First-principles data

| crystal | symmetry | system | method | remark | result | expt. |
|---|---|---|---|---|---|---|
| BaTi3O6 | P4/mmm | - | SevenNet-0 (machine-learned potential) | - | ΔHf -2.70 eV per atom | - |
| Hf2Se4Te2Ti | P3m1, no. 156 | - | r2SCAN+D3(BJ) | - | density 7.032 g/cm3; average nearest-neighbour interatomic distance 2.699 Å; lattice constant a 3.742 Å; unit-cell parameter c 19.00 Å; average distance from the Ti site to its 6 nearest neighbors 2.596 Å | - |
| Bi2Se3 | - | sheet | RPBE | - | electron affinity (EA) 4.37 eV | - |
| B2CoFe | I-4m2, no. 119 | (001) plane strained biaxially by -2.25% | PBE | - | total magnetic moment per atom 0.39 μB per atom | - |
| BaCd2P2 | P-3m1, no. 164 | - | r²SCAN | - | atomic volume 25.8 Å³ per atom | - |
| AlFe2V | Fm-3m, no. 225 | - | BLYP | - | theoretical band gap Eg 0.00 eV | - |
| SrAlGa | P-6m2 | - | BLYP | doubtful: it includes the strain energy of another functional's geometry | ΔHf -0.48 eV per atom | - |
| P4Si3 | P31c, no. 159 | - | PBEsol+D3 | - | theoretical direct band gap 0.714 eV | - |
| mercury(II) selenide | P3221, no. 154 | - | PET-OMAD-S (machine-learned potential) | - | atomic volume 25.3 Å³ per atom | HgSe (F-43m): volume = 28.07 Å³/atom (diffraction) |
| As2MgS6Ti | R3, no. 146 | - | PBEsol | - | theoretical band gap Eg 0.98 eV | - |
| Al2Nb | P6/mmm, no. 191 | - | SevenNet-l3i5 (machine-learned potential) | without LO-TO splitting | ω_max(Γ) 380 cm⁻¹ | - |
| LaSn2 | Cmmm, no. 65 | - | PBE+D3(BJ) | - | atomic volume 28.8 Å³ per atom | - |
| Ge4SeSnTe4 | Cm, no. 8 | +2% (010) biaxial strain, out-of-plane dimension fixed | HSE06@PBE | - | theoretical direct band gap 0.812 eV | - |
| I2PPbY | P-6m2, no. 187 | pressure: 6 GPa | PBE+D3(BJ) | - | lattice constant a 4.291 Å; unit-cell parameter c 10.61 Å; density 5.699 g/cm3; average nearest-neighbour interatomic distance 2.923 Å; shortest Y–neighbor distance in the first coordination shell 2.478 Å; maximum first-shell bond length around yttrium 2.478 Å | - |
| Ta2SiGe | Pmmm | - | MACE-MPA-0 (machine-learned potential) | - | min. optical phonon freq. at Γ (imag. as negative) -81.05 cm⁻¹ | - |
| ordered Sn0.5Si0.5O2 | P2, no. 3 | uniaxial [010] strain of -2% | r²SCAN | doubtful | orientationally averaged effective hole mass (harmonic average) 6.013 m₀ | - |
| W2MoS3Se3 | - | sheet, +3.6% uniaxial strain in its plane, at right angles to a shortest lattice vector, other dimensions held | BLYP | doubtful | electron affinity (EA) 3.82 eV | - |
| FH2La | P6/mmm, no. 191 | uniaxial [11-20] strain of -2% | PET-OMAD-S (machine-learned potential) | - | atomic volume 16.9 Å³ per atom | - |
| ordered RuGe0.25Si0.75 | R3, no. 146 | - | r2SCAN0 | doubtful: the step to a band edge, which was taken from another method's bands, may not hold here | theoretical direct band gap 1.472 eV | - |
| NbO6Sr2Zr | P4/mmm, no. 123 | - | r²SCAN | - | atomic volume 13.7 Å³ per atom | - |
| alpha-quartz SiO2 | P3221 | +2% uniaxial strain along [0001] | rigid-ion Morse (force field) | - | atomic volume 12.9 Å³ per atom | unstrained SiO2 (P3221): volume = 12.58 Å³/atom (298 K, diffraction) |
| Ge2Sc2SeTe4 | Cm, no. 8 | - | r²SCAN | - | orientationally averaged effective hole mass (harmonic average) 0.166 m₀ | - |
| Al5PSb4 | R3m | - | SCAN | doubtful: it includes the strain energy of another functional's geometry | ΔHf -0.26 eV per atom | - |
| S2Se4Sn3 | R3, no. 146 | pressure: 0.5 GPa | GW (G0W0 from PBE) | - | theoretical band gap Eg 0.98 eV | - |